Simulation summary

α-quartz-type GaAsO4 by MS2 => calculated band gap 3.83 eV
Pb4(BO3)2(SO4) in P21/c, on the r2SCAN structure by r²SCANh => calculated band gap 4.17 eV [observed: band gap 4.03 eV (monoclinic)]
Ba6SbB3S12 in #14, on the r2SCAN+rVV10 structure by PBE0 => calculated band gap 4.06 eV
alpha-SnSe in #62, on the r2SCAN+rVV10 structure by G₀W₀@HSE06 => calculated band gap 1.36 eV [observed: band gap 0.88 eV (B29)]
Cd12Ge17B8O58 in P-4 by HSE06 => calculated band gap 3.85 eV [observed: Cd12Ge17B8O58 (phase not stated): band gap 4.27 eV (powder)]
CsScSe2O6 in #62 by HSE06+D3 => calculated band gap 5.87 eV [observed: optical gap 5.2 eV (298 K, UV-vis diffuse reflectance)]
Ba2V4Te3O18 in C2/c by optB88-vdW => calculated band gap 2.79 eV
Pb2O3 in #14 by optB88-vdW => calculated band gap 1.06 eV
ilmenite-type BiNaO3, on the r2SCAN structure by HSE06 => calculated band gap 2.65 eV [observed: band gap 2.53 eV]
In3Ru in #136 by optB88-vdW => calculated band gap 0.21 eV
InPS4 in #82, on the r2SCAN structure by HSE06 with spin-orbit coupling => calculated band gap 3.50 eV [observed: band gap 3.44 eV]
antifluorite Li2O, on the r2SCAN structure by r²SCAN0 => calculated band gap 7.84 eV [observed: band gap 8.0 eV (single crystal)]
chalcopyrite CdSiAs2 in #122, on the r2SCAN structure by r²SCANh => calculated band gap 1.56 eV [observed: band gap 1.52 eV]
CoSb2O6 in P42/mnm by HSE06, corrected for spin-orbit coupling => calculated band gap 2.00 eV [observed: optical gap 1.82 eV (powder, UV-visible spectroscopy)]
ZnHo2BaO5 in #62 by B3LYP (remark: 4f levels left out) => calculated band gap 5.08 eV
chalcopyrite ZnGeAs2 by RPBE => calculated band gap 0.00 eV [observed: band gap 1.16 eV (thermal gap, extrapolated to 0 K, conductivity)]